Computed values

MgCdZn$_{2}$O$_{4}$ [R3m] was studied in SevenNet-0 (machine-learned potential), where its volume equals 13.5 Å³ per atom.
Within rev-vdW-DF2, ZnBi$_{2}$Te$_{4}$ [R-3m] is found to have a volume of 31.5 Å³ per atom.
fcc Ti was studied in GGA-PBE, where its volume equals 17.5 Å³ per atom. As measured, Ti (P63/mmc) has a volume of 17.66 Å³/atom (diffraction).
Within AM05, CsCl-type RuAl (under biaxial strain of +0.75% in the (111) plane) is found to have a volume of 13.3 Å³ per atom. Experimentally, unstrained RuAl (Pm-3m) has a volume of 13.39 Å³/atom (diffraction).
HfWO5 [I4mm] (at 4 GPa) was studied in GGA-PBEsol, where its volume equals 18.6 Å³ per atom.
Sc$_{7}$GaN$_{8}$ [R-3m] was studied in GGA-PBE, where its volume equals 11.3 Å³ per atom.
GeSi$_{3}$ [P3m1] was studied in GFN1-xTB (tight binding), where its volume equals 22.6 Å³ per atom.
Within MACE-MPA-0 (machine-learned potential), ThNi5 [P6/mmm] (-0.75% biaxial strain in the (0001) plane) is found to have a volume of 13.9 Å³ per atom. Experiment gives unstrained ThNi5 (P6/mmm) a volume of 14.02 Å³/atom (diffraction).
Nb$_{2}$CN [P4/mmm] was studied in GGA-PBE, where its volume equals 11.0 Å³ per atom.
Within GGA-PBEsol, NbSi$_{3}$C$_{2}$Ge$_{2}$ [P3m1] is found to have a volume of 14.2 Å³ per atom.
Within GGA-PBEsol, Mn$_{6}$SiSnC$_{2}$ [P4/mmm] (under biaxial strain of -1.2% in the (001) plane) is found to have a volume of 10.6 Å³ per atom.
SiZr$_{2}$SnO$_{8}$ [Amm2] was studied in MACE-MPA-0 (machine-learned potential), where its volume equals 11.3 Å³ per atom.
HfSiS [P4/nmm] was studied in GGA-PBE, where its volume equals 16.6 Å³ per atom. In experiments on HfSiS (P4/nmm), the volume is 16.52 Å³/atom (diffraction).
Mn$_{2}$SeTe [P-6m2] (under biaxial strain of -0.8% in the (0001) plane) was studied in PET-OMat-S (machine-learned potential), where its volume equals 21.0 Å³ per atom.
Within PBE+D3(BJ), Sb$_{10}$Se$_{3}$ [R-3m] is found to have a volume of 28.4 Å³ per atom.
Within GGA-PBE, Mg$_{4}$Dy$_{6}$PdNi$_{12}$ [Im-3m] is found to have a volume of 16.6 Å³ per atom.
AuCuSn$_{2}$ [P-3m1] (under biaxial strain of +3% in the (10-10) plane) was studied in PET-MAD-S 1.6 (machine-learned potential), where its volume equals 21.2 Å³ per atom.
TaVO$_{5}$ [Pm] was studied in GGA-PBE, where its volume equals 12.9 Å³ per atom. As measured, TaVO5 (Pnma) has a volume of 16.19 Å³/atom (diffraction).
Within r²SCAN, Sn$_{3}$Si [P-4m2] is found to have a volume of 31.2 Å³ per atom.
Within SevenNet-l3i5 (machine-learned potential), Pb$_{2}$HfTiO$_{6}$ [Pmm2] (under biaxial strain of -1% in the (001) plane) is found to have a volume of 14.0 Å³ per atom.
Ti$_{2}$CrSi$_{6}$ [C222] was studied in GGA-PBE, where its volume equals 13.4 Å³ per atom.
Within MACE-MPA-0 (machine-learned potential), Li$_{2}$PbNAs [P4/mmm] (under biaxial strain of +0.5% in the (001) plane) is found to have a volume of 16.4 Å³ per atom.
YSc5N6 [Pmmm] (-3% biaxial strain in the (001) plane) was studied in r²SCAN, where its volume equals 11.5 Å³ per atom.
Pt2PdCoSi4 [Pm] was studied in revPBE, where its volume equals 14.6 Å³ per atom.
Within r²SCAN, hexagonal ZnS is found to have a volume of 19.4 Å³ per atom. Experiment gives it a volume of 19.81 Å³/atom (diffraction).
Within MACE-MPA-0 (machine-learned potential), fluorite-type LaH$_{2}$ is found to have a volume of 14.8 Å³ per atom. In the lab, LaH2 (Fm-3m) shows a volume of 15.09 Å³/atom (diffraction).
Nb$_{3}$W$_{3}$C$_{5}$ [Cm] (under uniaxial strain of +0.8% in the [100] direction) was studied in PET-OMat-S (machine-learned potential), where its volume equals 11.9 Å³ per atom.
Within r²SCAN, Ni4SiGe3 [Pmn21] (-1.5% uniaxial strain along [001]) is found to have a volume of 12.9 Å³ per atom.
In$_{4}$GaAlN$_{6}$ [P3m1] (under uniaxial strain of -1% in the [11-20] direction) was studied in PET-OMat-S (machine-learned potential), where its volume equals 14.4 Å³ per atom.
AuIn2Sb2 [P-1] was studied in GGA-PBEsol, where its volume equals 24.6 Å³ per atom.
Within SevenNet-l3i5 (machine-learned potential), RuMnO$_{4}$ [Pmmm] (under biaxial strain of -2% in the (001) plane) is found to have a volume of 10.1 Å³ per atom.
Within GGA-PBEsol, Ta$_{2}$Nb$_{3}$N$_{5}$ [C2/m] is found to have a volume of 10.5 Å³ per atom.